Calculated properties

A (100) slab of monoclinic GaCo$_2$As (P2$_1$) (9.3 Å thick film) was studied in DFT-PBE, where its surface energy per unit area equals 1.6 J/m^2.
Within DFT (r2SCAN), a (11$\bar{2}$0) slab of rhombohedral In$_5$NAs$_4$ (R3m) (8.5 Å thick film) is found to have a computed direct band gap of 0.795 eV.
Within DFT (r2SCAN), trigonal GeTiO$_4$ (P312) is found to have a unit-cell parameter a of 5.568 angstrom, a lattice constant c of 9.421 angstrom, a crystal density of 2.422 g/cm³, a mean nearest-neighbour (NN) spacing of 1.752 angstrom and an avg. distance from Ge to its 4 NNs of 1.735 angstrom.
The (11-20) surface of Al2PSb (R3m) (4.1 Å film) was studied in LAK, where its ionization potential (IP) equals 5.7 eV.
A (010)-oriented surface of ScNa3Cl6 (P21/c) (7.2 Å film) was studied in DFT (r2SCAN), where its CBM depth below vacuum equals 3.3 eV.
In experiments on MgO (Fm-3m), the ionisation energy is 6.7 eV (MIES). A (110) slab of MgO (19.3 Å thick film) was studied in PBE0@PBE, where its ionization potential (IP) equals 6.4 eV.
Experiment gives SiO2 (amorphous) an ionisation energy of 9.4 eV. A (100) slab of rutile-type SiO$_2$ (8.4 Å thick film) was studied in DFT-PBEsol, where its ionization potential (IP) equals 8.7 eV.
V$_{Cl}$[0] in rhombohedral K$_2$O$_6$BrCl (R3m) (70-atom cell, chemical potentials of the pure elements) was studied in DFT (LDA) (remark: doubtful: it includes the strain energy of another functional's geometry), where its defect formation energy equals 2.0 eV.
Pb$_{Al}$ (3-fold site) in trigonal Al$_2$NP (P3m1) (1 of 18 replaced) was studied in DFT-PBE, where its unit-cell parameter a equals 3.520 angstrom, its lattice constant c equals 5.875 angstrom, its avg. dopant–NN distance (3 neighbors) equals 2.587 angstrom and its ΔV$_{atom}$/V$_{atom}$ equals 3.356 %.
As measured, MoO3 (Pnma) has a volume of 12.69 Å³/atom (diffraction). Within PET-MAD-S 1.6 (machine-learned potential), hexagonal MoO$_3$ (P6/mmm) is found to have a cell volume per atom of 15 Å³/atom.
Within DFT-PBE, a (10$\bar{1}$1) slab of rhombohedral Sn$_4$As$_3$ (R$\bar{3}$m) (7.0 Å thick film) is found to have a surface energy per unit area of 0.5 J/m^2.
Experiment gives PbBa2O4 (I4/mmm) a band gap of 1.7 eV (tetragonal, powder). Within HSE06@PBE, K2NiF4-type PbBa$_2$O$_4$ is found to have a computed E$_{gap}$ of 2.4 eV.
S$_{As}$ in w-BAs (1-in-18 doping, with -2% equibiaxial strain parallel to (0001)) was studied in DFT-PBEsol (remark: doubtful: it includes the strain energy of another functional's geometry), where its ΔE$_{sub}$ equals 1.2 eV.
Within DFT-PBE, a (110) slab of orthorhombic TiGeSi (F222) (6.3 Å thick film) is found to have a computed E$_{gap}$ of 0.0 eV.
Within DFT-PBE, Si3GeSn2 (Imm2) is found to have a computed E$_{gap}$ of 0.2 eV.
Measurements on InP (F-43m) find a surface energy of 0.86 J/m² ((110) face, fracture surface energy). A (110) slab of rock-salt InP (Fm$\bar{3}$m) (9.7 Å thick film) was studied in DFT-PBEsol, where its surface energy per unit area equals 0.8 J/m^2.